Calculated properties

Task: estimate the SCAN result for TaMgO3 in Pm-3m, no. 221.
Answer: calculated bandgap 0.00 eV

Q: What does GGA-PBE give for FeNi3 in Fm-3m, no. 225?
A: The calculated bandgap is 0.00 eV.

Task: estimate the LAK result for SiGe5N8 in Pm, no. 6 (biaxial ε∥ = +1.5%, (001) plane).
Answer: calculated bandgap 3.16 eV

Q: What does GGA-PBE give for TiHf2O6 in P-3m1, no. 164 (under an applied pressure of 20 GPa)?
A: The calculated bandgap is 2.11 eV.

Task: estimate the HSE06@PBE result for CsTaS3 in P63mc (-1% biaxial strain in the (0001) plane).
Answer: calculated bandgap 1.28 eV

Q: What does r²SCAN give for AlTi4C2Sb in P-6m2, no. 187?
A: The calculated bandgap is 0.00 eV.

Task: estimate the DFT-LDA result for ZnBC in P-6m2, no. 187.
Answer: calculated bandgap 0.00 eV

Q: What does HSE06@PBE give for TaYBa2O6 in Fm-3m, no. 225 (uniaxial [110] strain of +1%)?
A: The calculated bandgap is 5.10 eV.
Measurements on unstrained TaYBa2O6 (Fm-3m) find a band gap of 4.6 eV (powder, diffuse reflectance).